First-principles data

compound  symmetry  case  observed  functional  remark  result
CaPd2As2  I4/mmm  -  -  r2SCAN+rVV10  -  density of electronic states g(E) within roughly 0.2 eV on either side of the Fermi level 0.364 states/eV per atom
bcc chromium(111) slab  -  thickness t = 7.3 Å  Cr (bcc, Im-3m): mean surface energy = 2.32 J/m² (best value, extrapolated to 0 K)  DFT (PBEsol)  -  surface energy σ 3.94 J/m^2
CdFe2O4 spinel ferrite  -  -  density = 5.76 g/cm³ (spinel, X-ray density), a = 8.69 Å (cF56)  DFT (PBE)  -  density 5.592 g/cm^3; mean nearest-neighbor separation 2.079 angstrom; a-axis length 8.813 angstrom; average distance from Cd to its 4 nearest neighbors 2.166 angstrom
In2Sc3N5(010) slab  Immm, No. 71  thickness t = 4.6 Å  -  DFT (PBE)  doubtful: it includes the strain energy of another functional's geometry  surface energy σ 0.80 J/m^2
GaSn  -  (100) film, about 11 Å thick  -  PW91  -  vacuum work function 4.07 eV
hcp palladium  P63/mmc, No. 194  -  Pd (Fm-3m): volume = 14.71 Å³/atom (diffraction)  PW91  -  volume 15.4 Å3/atom
PbSnSSe  R3m  -  -  DFT (PBEsol)  without LO-TO splitting  highest phonon wavenumber at q = 0 (without LO–TO splitting) 185 cm-1
NbTiC  P3m1, No. 156  -  -  DFT (PBEsol)  -  density of electronic states g(E) within roughly 0.2 eV on either side of the Fermi level 0.967 states/eV per atom; average electron speed at the Fermi level 2.631 10⁵ m/s
Cd5S2Se2Te  Imm2, No. 44  -  -  Stillinger-Weber (force field)  -  VRH shear modulus G 31.28 GPa; Hill-averaged Young's modulus 78.57 GPa; Poisson's ratio (Voigt–Reuss–Hill average) 0.256; longitudinal sound speed in the polycrystalline material 4.172 km s⁻¹; transverse wave speed c_T in a polycrystalline solid 2.389 km s⁻¹; θ_D from elastic constants 261.4 K
zinc-blende SiGe(110) slab  -  H-terminated 11.8 Å slab  Si0.5Ge0.5 (alloy, amorphous): optical gap = 1.43 eV (film, hydrogenated a-Si,Ge:H, about 50 at.% Ge, magnetron sputtered, Tauc plot)  DFT-LDA  -  calculated electronic band gap 0.86 eV
CoAl3  R-3m  (11-20) surface, 7.0 Å film  -  DFT-LDA  -  density of electronic states g(E) within roughly 0.2 eV on either side of the Fermi level 0.750 states/eV per atom; electron spin polarization in an energy window around E_F -35.68 %; highest spin magnetic moment among all atomic sites 0.988 μ_B
Ti5HfN6  P-1, No. 2  Pb on the Ti site (site 1 of 3), 1 out of 15  -  DFT (PBE)  -  density of electronic states g(E) within roughly 0.4 eV on either side of the Fermi level 0.419 states/eV per atom
copper (Cu)  -  thin film exposing the (110) face, thickness ~8 Å, Ni replacing the outermost Cu atoms  -  DFT (PBEsol)  -  calculated electronic band gap 0.00 eV
cubic antiperovskite Ca3SiO  -  -  Ca3SiO (Pnma): volume = 20.98 Å³/atom (diffraction)  DFT (PBEsol)  -  volume 20.3 Å3/atom
Pb2SSe(100) slab  Pmmn, No. 59  thickness t = 8.6 Å  -  DFT (PBE)  -  electron affinity 3.43 eV
NbGaS2Se2  Pm, No. 6  nanosheet, layer number N = 1  -  r2SCAN meta-GGA  doubtful: it includes the strain energy of another functional's geometry  E_form -0.70 eV/atom
TiPdSi2  Pmc21  (010) surface, 4.8 Å film  -  MACE-MPA-0 (machine-learned potential)  -  surface energy σ 1.36 J/m^2
Zn6Cd3Mg3Se4S8  Cm, No. 8  -  -  DFT (PBE)  -  harmonic mean of the directional hole effective masses 0.479 mₑ
graphite (C)  P63/mmc  sheet, 4 layers  C (graphene monolayer, P63/mmc): work function = 4.65 eV (monolayer, ultraviolet photoemission spectroscopy)  DFT-LDA  -  vacuum work function 4.53 eV
InGaAlP3  P3m1  -  -  DFT (PBEsol)  -  calculated widest DOS gap near the Fermi level E_F 1.055 eV; calculated energy of the lowest unoccupied state relative to the highest occupied state 1.055 eV
alpha-germanium selenide  -  nanosheet, number of layers: 2  GeSe (Pnma): band gap = 1.26 eV (nanostructure, 4 layers, diffuse reflectance)  HSE06@PBE  -  calculated electronic band gap 1.45 eV
Ni3In2Sb2  C2/m  (001) surface, 14.9 Å film  -  DFT (PBEsol)  -  vacuum work function 3.95 eV
AgAu3Pd2  C2/m, No. 12  -  -  r2SCAN meta-GGA  -  shortest nearest-neighbor distance 2.843 angstrom
corundum-type indium oxide(0001) slab  -  thickness t = 4.8 Å  -  PBEsol+D3  -  surface energy σ 1.50 J/m^2